CsMgScSe3 (space group Cmcm)
functional: r2SCAN
net magnetic moment μ: 0.00 Bohr magnetons per atom

monoclinic AgCd2InSe4 (space group Cm)
functional: r²SCAN+rVV10
G-modulus: 13 GPa
modulus of elasticity: 36 GPa

orthorhombic La3SiN4F (space group Pnma)
functional: r2SCAN
computed Eg: 2.37 eV

monoclinic AgPS3 (space group C2/m)
functional: r²SCAN+rVV10
G-modulus: 11 GPa
modulus of elasticity: 28 GPa

monoclinic Sc5GeS5 (space group C2/m)
functional: r²SCAN+rVV10
G-modulus: 60 GPa
modulus of elasticity: 146 GPa

orthorhombic perovskite CaTiO3(001) slab
functional: r2SCAN
valence band maximum below the vacuum level: 6.40 eV

beta-Ga2Se3 (space group Cc), temperature: 300
functional: Boltzmann equation in PET-MAD, on a structure that the potential relaxed and DFT didn't
MLIP-BTE fraction of phonon thermal conductivity arising from intermode tunneling at 300 K: 1.41 %
Γ_4ph/Γ_total of heat-carrying modes (300 K, BTE, ML potential): 7.9 %
phonon mean free path at 50% cumulative lattice thermal conductivity at 300 K (BTE, machine-learning potential): 79.9 nm
a-axis lattice thermal conductivity at 300 K (BTE, machine-learned potential): 5.71 W/mK
lattice thermal conductivity along the b axis at 300 K from the Boltzmann transport equation with a machine-learning potential: 4.48 W/mK
lattice contribution to the c-axis thermal conductivity at 300 K from Boltzmann transport theory with a machine learning potential (MLP): 6.23 W/mK
experiment: Ga2Se3 (sphalerite, F-43m): thermal conductivity = 0.51 W/(m K) (300 K, lattice part); Ga2Se3 (α, F-43m): thermal conductivity = 0.51 W/(m K) (300 K)

Sr3(BO3)P (space group P63/mmc), (10-12) surface
functional: r²SCAN+rVV10
surface energy γ: 1.01 J m⁻²

orthorhombic TiSe (space group Pnma)
functional: r2SCAN
mean atomic volume: 17.6 Å³/atom
experiment: volume = 17.56 Å³/atom (diffraction)

monoclinic Zn(N3)2 (space group C2)
functional: r²SCAN+rVV10
net magnetic moment μ: 0.00 Bohr magnetons per atom

monoclinic LiTi3O6 (space group Cm)
functional: r2SCAN
compression modulus: 184 GPa

orthorhombic GaOF (space group Pmn2_1)
functional: r2SCAN
maximum zone-center phonon frequency without the nonanalytic correction: 769 cm^-1
dS/dΩ of the strongest Raman line within 120–400 cm⁻¹: 23.1 10⁻⁹ per cm and steradian
fraction of the full spectrum's integrated Raman intensity due to the strongest line from 120 to 400 cm⁻¹: 27 %
total Raman dS/dΩ (non-LO modes, 120–400 cm⁻¹): 80.5 10⁻⁹ per cm and steradian